Computed values

When fcc thorium (initial space group I4/mmm) is calculated with SevenNet-l3i5 (machine-learned potential), the Poisson's ratio (Voigt–Reuss–Hill average) is 0.339, the longitudinal wave velocity of the polycrystalline aggregate is 2.660 km/s, the transverse elastic wave velocity in the polycrystal is 1.313 km/s and the Debye temperature from elastic constants is 138.0 K. When Th (Fm-3m) is measured, the Poisson's ratio is 0.265, the longitudinal speed of sound is 2850 m/s (fcc), the transverse speed of sound is 1630 m/s (fcc) and the Debye temperature is 165 K (low-temperature limit).

When cubic LaAlO3 (space group Pm-3m) is calculated with r2SCAN, the Poisson's ratio (Voigt–Reuss–Hill average) is 0.223, the longitudinal wave velocity of the polycrystalline aggregate is 7.861 km/s, the transverse elastic wave velocity in the polycrystal is 4.691 km/s and the Debye temperature from elastic constants is 698.1 K.

When Ga1 N4 Sc3 (space group P-43m) is calculated with PBE, the Poisson's ratio (Voigt–Reuss–Hill average) is 0.352, the longitudinal wave velocity of the polycrystalline aggregate is 7.260 km/s, the transverse elastic wave velocity in the polycrystal is 3.468 km/s and the Debye temperature from elastic constants is 482.3 K.

We ran PBE on titanium orthosilicate (space group F-43m) and found that its Poisson's ratio (Voigt–Reuss–Hill average) is 0.393, its longitudinal wave velocity of the polycrystalline aggregate is 8.866 km/s, its transverse elastic wave velocity in the polycrystal is 3.728 km/s and its Debye temperature from elastic constants is 455.4 K.

We ran PBEsol on α-quartz silicon dioxide (space group P3221) (remark: doubtful) and found that its Poisson's ratio (Voigt–Reuss–Hill average) is 0.060. Experimentally, it has a Poisson's ratio of 0.08 (quartz, isotropic mean value for mineral).

When CsZnF3 (space group Pm-3m) is calculated with PBEsol, the Poisson's ratio (Voigt–Reuss–Hill average) is 0.298, the longitudinal wave velocity of the polycrystalline aggregate is 4.659 km/s, the transverse elastic wave velocity in the polycrystal is 2.498 km/s and the Debye temperature from elastic constants is 337.9 K.

We ran LDA on B1 lead(II) telluride and found that its Poisson's ratio (Voigt–Reuss–Hill average) is 0.236, its longitudinal wave velocity of the polycrystalline aggregate is 3.232 km/s, its transverse elastic wave velocity in the polycrystal is 1.900 km/s and its Debye temperature from elastic constants is 197.3 K. In the lab, it shows a Poisson's ratio of 0.26, a longitudinal speed of sound of 2910 m/s (300 K, ultrasonic pulse-echo), a transverse speed of sound of 1600 m/s (NaCl type) and a Debye temperature of 176.9 K (from elastic constants, ultrasonic pulse echo).

When Br6 Cs2 In1 Sc1 (space group Fm-3m) is calculated with PBEsol, the Poisson's ratio (Voigt–Reuss–Hill average) is 0.365.

When vacancy-ordered double perovskite Cs2SnCl6 (space group Fm-3m) is calculated with r2SCAN, the Poisson's ratio (Voigt–Reuss–Hill average) is 0.270, the longitudinal wave velocity of the polycrystalline aggregate is 2.435 km/s, the transverse elastic wave velocity in the polycrystal is 1.366 km/s and the Debye temperature from elastic constants is 142.8 K.

We ran r2SCAN on zinc-blende CdS (space group F-43m) and found that its Poisson's ratio (Voigt–Reuss–Hill average) is 0.371, its longitudinal wave velocity of the polycrystalline aggregate is 4.213 km/s, its transverse elastic wave velocity in the polycrystal is 1.905 km/s and its Debye temperature from elastic constants is 217.3 K. Experiment gives CdS (P63mc) a longitudinal speed of sound of 4.5 km/s (300 K). Experiment gives CdS (hexagonal, P63mc) a Poisson's ratio of 0.38 (293 K, polycrystal average from single-crystal data) and a Debye temperature of 215 K. Experiment gives CdS (hexagonal, point group 6mm, P63mc) a transverse speed of sound of 1800 m/s (single crystal, shear mode).

When Cl6 Nb1 Zr1 (space group Fm-3m) is calculated with PBE, the Poisson's ratio (Voigt–Reuss–Hill average) is 0.302, the longitudinal wave velocity of the polycrystalline aggregate is 5.727 km/s, the transverse elastic wave velocity in the polycrystal is 3.050 km/s and the Debye temperature from elastic constants is 327.2 K.

We ran LDA on zincblende gallium(III) arsenide (space group F-43m) and found that its Poisson's ratio (Voigt–Reuss–Hill average) is 0.244, its empirically predicted hardness HV is 6.935 GPa, its longitudinal wave velocity of the polycrystalline aggregate is 4.984 km/s, its transverse elastic wave velocity in the polycrystal is 2.899 km/s and its Debye temperature from elastic constants is 341.9 K. When GaAs (F-43m) is measured, the Poisson's ratio is 0.24, the Knoop hardness is 750 kgf/mm², or 7.35 GPa (50 g load), the longitudinal speed of sound is 5.24 km/s, the transverse speed of sound is 3.35 km/s (300 K) and the Debye temperature is 360 K (effective value at 300 K).

When lead sulphide (space group Fm-3m) (in the PbSe lattice) is calculated with PBE, the Poisson's ratio (Voigt–Reuss–Hill average) is 0.204, the longitudinal wave velocity of the polycrystalline aggregate is 3.158 km/s, the transverse elastic wave velocity in the polycrystal is 1.926 km/s and the Debye temperature from elastic constants is 204.2 K. Experiment gives unstrained PbS (Fm-3m) a Poisson's ratio of 0.27 (295 K, Voigt-Reuss-Hill average of measured elastic constants) and a transverse speed of sound of 1900 m/s (300 K, ultrasonic pulse-echo). Experiment gives unstrained PbS (NaCl type, Fm-3m) a longitudinal speed of sound of 3460 m/s. Experiment gives unstrained PbS (rock salt, Fm-3m) a Debye temperature of 229 K (300 K).

We ran PBE on Ru3 Sb1 (space group Pm-3m) and found that its Poisson's ratio (Voigt–Reuss–Hill average) is 0.367, its longitudinal wave velocity of the polycrystalline aggregate is 5.256 km/s, its transverse elastic wave velocity in the polycrystal is 2.410 km/s and its Debye temperature from elastic constants is 323.5 K.

We ran PW91 on Cs2NaInF6 (space group Fm-3m) and found that its Poisson's ratio (Voigt–Reuss–Hill average) is 0.268, its longitudinal wave velocity of the polycrystalline aggregate is 3.755 km/s, its transverse elastic wave velocity in the polycrystal is 2.115 km/s and its Debye temperature from elastic constants is 265.2 K.

We ran PBE on cubic PbHfO3 (space group Pm-3m) (started as Pm-3m) and found that its Poisson's ratio (Voigt–Reuss–Hill average) is 0.279, its longitudinal wave velocity of the polycrystalline aggregate is 5.312 km/s, its transverse elastic wave velocity in the polycrystal is 2.942 km/s and its Debye temperature from elastic constants is 400.3 K.

We ran rVV10 on diamond cubic silicon and found that its Poisson's ratio (Voigt–Reuss–Hill average) is 0.209, its empirically predicted hardness HV is 9.464 GPa, its longitudinal wave velocity of the polycrystalline aggregate is 8.685 km/s, its transverse elastic wave velocity in the polycrystal is 5.265 km/s and its Debye temperature from elastic constants is 631.6 K. In the lab, it shows a Poisson's ratio of 0.22 (298 K), a microindentation hardness of 1150 kgf/mm², a longitudinal speed of sound of 9 km/s (anisotropic), a transverse speed of sound of 5.5 km/s and a Debye temperature of 658 K (diamond).

When Nb4CN3 (space group Pm-3m) is calculated with PBE, the Poisson's ratio (Voigt–Reuss–Hill average) is 0.288, the longitudinal wave velocity of the polycrystalline aggregate is 7.936 km/s, the transverse elastic wave velocity in the polycrystal is 4.327 km/s and the Debye temperature from elastic constants is 648.1 K.

We ran r2SCAN on barium selenide (space group Fm-3m) (in the BaS lattice) and found that its Poisson's ratio (Voigt–Reuss–Hill average) is 0.302, its longitudinal wave velocity of the polycrystalline aggregate is 4.206 km/s, its transverse elastic wave velocity in the polycrystal is 2.239 km/s and its Debye temperature from elastic constants is 231.2 K.

When aluminium phosphide (space group F-43m) (in the AlAs lattice) is calculated with optB86b-vdW, the Poisson's ratio (Voigt–Reuss–Hill average) is 0.160, the longitudinal wave velocity of the polycrystalline aggregate is 7.210 km/s, the transverse elastic wave velocity in the polycrystal is 4.587 km/s and the Debye temperature from elastic constants is 526.0 K. Experimentally, unstrained AlP (F-43m) has a Debye temperature of 687 K (300 K).

When cubic titanium monocarbide is calculated with PBE, the Poisson's ratio (Voigt–Reuss–Hill average) is 0.213, the longitudinal wave velocity of the polycrystalline aggregate is 10.06 km/s, the transverse elastic wave velocity in the polycrystal is 6.077 km/s and the Debye temperature from elastic constants is 922.6 K. In experiments on it, the Poisson's ratio is 0.191 (NaCl type, 293 K), the longitudinal speed of sound is 10.12 km/s (ceramic, ultrasonic pulse-echo), the transverse speed of sound is 6.1 km/s (ceramic, 96% dense, pulse-echo ultrasonic) and the Debye temperature is 940 K (from elastic constants, per gram-atom of alloy).

When cuprite dicopper oxide is calculated with LDA, the Poisson's ratio (Voigt–Reuss–Hill average) is 0.485 and the longitudinal wave velocity of the polycrystalline aggregate is 4.845 km/s. In experiments on it, the Poisson's ratio is 0.453 (Cu2O type, 293 K, Hill average from single-crystal elastic constants, ultrasonic pulse) and the longitudinal speed of sound is 4.5 km/s (single crystal).

When vanadium (space group Im-3m) is calculated with PBE, the Poisson's ratio (Voigt–Reuss–Hill average) is 0.392, the longitudinal wave velocity of the polycrystalline aggregate is 6.324 km/s, the transverse elastic wave velocity in the polycrystal is 2.663 km/s and the Debye temperature from elastic constants is 375.6 K. As measured, it has a Poisson's ratio of 0.365 (isotropic mean value), a longitudinal speed of sound of 6.15 km/s, a transverse speed of sound of 2774 m/s (293 K) and a Debye temperature of 380 K (bcc, calorimetric).

When alpha-tin is calculated with LDA, the Poisson's ratio (Voigt–Reuss–Hill average) is 0.247, the empirically predicted hardness HV is 4.197 GPa, the longitudinal wave velocity of the polycrystalline aggregate is 3.719 km/s, the transverse elastic wave velocity in the polycrystal is 2.156 km/s and the Debye temperature from elastic constants is 222.2 K. Experiment gives it a Debye temperature of 210 K (gray). Experiment gives Sn (I41/amd) a transverse speed of sound of 1594 m/s (293 K). Experiment gives Sn (beta (white tin), I41/amd) a Poisson's ratio of 0.33. Experiment gives Sn (body-centred tetragonal, I41/amd) a Knoop hardness of 7 kgf/mm². Experiment gives Sn (white, I41/amd) a longitudinal speed of sound of 3.3 km/s (298 K).

When Al1 La1 O6 Pb1 Ti1 (space group F-43m) is calculated with PBEsol, the Poisson's ratio (Voigt–Reuss–Hill average) is 0.264, the longitudinal wave velocity of the polycrystalline aggregate is 6.757 km/s, the transverse elastic wave velocity in the polycrystal is 3.828 km/s and the Debye temperature from elastic constants is 563.5 K.

We ran PBEsol on hafnium oxysulfide (space group P213) and found that its Poisson's ratio (Voigt–Reuss–Hill average) is 0.317, its longitudinal wave velocity of the polycrystalline aggregate is 5.321 km/s, its transverse elastic wave velocity in the polycrystal is 2.752 km/s and its Debye temperature from elastic constants is 373.2 K.

When cubic barium tin oxide is calculated with r2SCAN, the Poisson's ratio (Voigt–Reuss–Hill average) is 0.228, the longitudinal wave velocity of the polycrystalline aggregate is 6.386 km/s, the transverse elastic wave velocity in the polycrystal is 3.791 km/s and the Debye temperature from elastic constants is 516.8 K. When it is measured, the Poisson's ratio is 0.221 (polycrystal, 95% dense, ultrasonic pulse-echo), the longitudinal speed of sound is 6.37 km/s (at 95% of full density, at room temperature, by ultrasonic pulse-echo, on a polycrystal), the transverse speed of sound is 3814 m/s (cubic, ceramic, ultrasonic pulse-echo) and the Debye temperature is 522 K (cubic, ceramic, from elastic constants).

We ran PBE on cubic perovskite strontium zirconium oxide and found that its Poisson's ratio (Voigt–Reuss–Hill average) is 0.256, its longitudinal wave velocity of the polycrystalline aggregate is 7.260 km/s, its transverse elastic wave velocity in the polycrystal is 4.156 km/s and its Debye temperature from elastic constants is 563.4 K. In the lab, SrZrO3 (Pnma) shows a Poisson's ratio of 0.25.

We ran PBEsol on Hf2SiN4 (space group Fd-3m) (on the lattice of Ge2SiN4) and found that its Poisson's ratio (Voigt–Reuss–Hill average) is 0.379, its longitudinal wave velocity of the polycrystalline aggregate is 7.976 km/s, its transverse elastic wave velocity in the polycrystal is 3.523 km/s and its Debye temperature from elastic constants is 561.1 K.

When Ag3 Pt1 (space group Pm-3m) is calculated with PBE, the Poisson's ratio (Voigt–Reuss–Hill average) is 0.368, the longitudinal wave velocity of the polycrystalline aggregate is 3.623 km/s, the transverse elastic wave velocity in the polycrystal is 1.655 km/s and the Debye temperature from elastic constants is 215.0 K.

When pyrite-type ruthenium diselenide is calculated with PBE, the Poisson's ratio (Voigt–Reuss–Hill average) is 0.226, the longitudinal wave velocity of the polycrystalline aggregate is 5.769 km/s, the transverse elastic wave velocity in the polycrystal is 3.431 km/s and the Debye temperature from elastic constants is 431.6 K.

We ran RPBE on cubic Laves phase HfZn2 and found that its Poisson's ratio (Voigt–Reuss–Hill average) is 0.250, its longitudinal wave velocity of the polycrystalline aggregate is 4.300 km/s, its transverse elastic wave velocity in the polycrystal is 2.482 km/s and its Debye temperature from elastic constants is 319.6 K. As measured, HfZn2 (Fd-3m) has a Debye temperature of 289 K (cubic Laves, MgCu2 type, calorimetric, low-temperature heat capacity).